With PBE, we obtain for TiMo2 (space group I4/mmm) a wavenumber of the lowest-lying optical phonon at the Brillouin zone centre (negative if imaginary) of 217.0 cm⁻¹.
Calculations on gallium aluminum oxide (GaAlO<sub>3</sub>) (space group Cm) with PBE0@PBE yield a calculated bandgap of 5.50 eV. Experiment gives GaAlO3 (alloy, R-3c) a band gap of 6.45 eV (film, XPS energy-loss onset).
Calculations on strontium calcium manganese oxide (Sr<sub>3</sub>CaMn<sub>2</sub>O<sub>8</sub>) (space group P4mm) with r²SCAN yield a net spin moment of 0.00 Bohr magnetons per atom.
Calculations on Nb1 S1 Se1 (space group R3m) with PBE+D3(BJ) yield a theoretical density of 5.738 g/cm³, a ⟨d<sub>NN</sub>⟩ of 2.506 Å, a cell length a of 3.359 Å, a length of lattice vector c of 18.12 Å and a mean Nb-site bond distance (CN = 6) of 2.530 Å.
With vdW-DF2, we obtain for magnesium zinc oxide (Mg<sub>3</sub>Zn<sub>5</sub>O<sub>8</sub>) (space group Cm) an E<sub>f</sub> of -2.23 eV per atom.
With LDA, we obtain for ScInGaN3 (space group C2/m) (remark: doubtful: it includes the strain energy of another functional's geometry) a total-energy difference E − E(ordered Imm2) of -10.17 meV atom⁻¹.
Calculations on tin nitride (Sn<sub>3</sub>N<sub>4</sub>) (space group P6<sub>3</sub>/m) (20 GPa) with HSE06@PBE yield a calculated lowest direct band-gap energy E<sub>dir</sub> of 2.016 eV. Experimentally, Sn3N4 (γ, spinel, Fd-3m) at ambient pressure has a band gap of 1.55 eV.
With MACE-MPA-0 (machine-learned potential), we obtain for In2GaAlO6 (space group P-6m2) a mean atomic volume of 11.6 Å^3/atom.
With HSE06@PBE, we obtain for potassium hafnium fluoride (K<sub>2</sub>HfF<sub>6</sub>) (space group C2/c) (-1% biaxial strain parallel to (001)) a calculated lowest direct band-gap energy E<sub>dir</sub> of 9.212 eV.
With PET-MAD-S 1.6 (machine-learned potential), we obtain for lead aluminum niobium oxide (Pb<sub>2</sub>AlNbO<sub>6</sub>) (space group P4/mmm) ([110] axis strained by +3%, remaining dimensions unchanged) a strain energy E<sub>s</sub> of 10.24 meV atom⁻¹ and a uniaxial normal stress (compression negative) of 8.706 GPa.
Calculations on CdSnO3 (space group R32) with PBEsol yield an electron effective mass of 0.15 m0.
Calculations on As1 B1 In1 P1 (space group P3m1) with r²SCAN (remark: doubtful: the gap is so narrow that the bands may be crossed or inverted) yield a calculated lowest direct band-gap energy E<sub>dir</sub> of 0.274 eV.
With PET-MAD-S 1.6 (machine-learned potential), we obtain for cubic NaMoS₃ (space group Pm-3m) a bulk modulus K of 93 GPa.
Calculations on AuPd3Sn4 (space group C2/m) with PBEsol yield an E<sub>f</sub> of -0.40 eV per atom.
With vdW-DF-cx, we obtain for rhombohedral BaTiO3 (space group R3m) (-2.4% biaxial strain in the (0001) plane) a calculated bandgap of 1.97 eV. In the lab, unstrained BaTiO3 (P4mm) shows a band gap of 3.1 eV (single crystal).
Calculations on an ultrathin sheet of Ge1 Sb2 Se1 Te3 (+2.4% equibiaxial in-plane strain) with PET-OMat-S (machine-learned potential) yield a strain energy E<sub>s</sub> of 5.786 meV atom⁻¹ and an average in-plane stress (tensile positive) of 1.639 N/m.
Calculations on aluminum tantalum oxide (AlTaO<sub>4</sub>) (space group I-4m2) with vdW-DF2 yield an E<sub>f</sub> of -3.20 eV per atom.
With PBEsol, we obtain for titanium zirconium oxide (TiZr<sub>2</sub>O<sub>6</sub>) (space group Immm) (4 GPa) (remark: doubtful) an electron effective mass of 2.24 m0.
With r²SCAN, we obtain for luzonite-type Ga<sub>3</sub>AlAs<sub>4</sub> (4 GPa) a calculated lowest direct band-gap energy E<sub>dir</sub> of 1.654 eV. Experimentally, Ga0.75Al0.25As (alloy, F-43m) has a band gap of 1.81 eV (film, 300 K, direct, reflectivity).
With PBE, we obtain for Co4 Ge1 P8 (space group I4<sub>1</sub>/a) a maximum atom-resolved spin moment of 0.000 μB.
Calculations on Ge4 Si1 Sn2 Zr1 (space group Pm) with LDA yield an E<sub>f</sub> of 0.21 eV per atom.
Calculations on Au4Ga7Al (space group Amm2) with PET-OMat-S (machine-learned potential) yield a mean atomic volume of 19.6 Å^3/atom.
With PET-OMat-S (machine-learned potential), we obtain for yttrium scandium indium nitride (YScInN<sub>3</sub>) (space group P3m1) (+3.6% shear, axes [11-20] and [0001]) (remark: without LO-TO splitting) a top zone-centre optical mode of 577 cm⁻¹.
Calculations on scandium lutetium fluoride (ScLuF<sub>6</sub>) (space group P2/m) with PBE (remark: without LO-TO splitting) yield a top zone-centre optical mode of 492 cm⁻¹.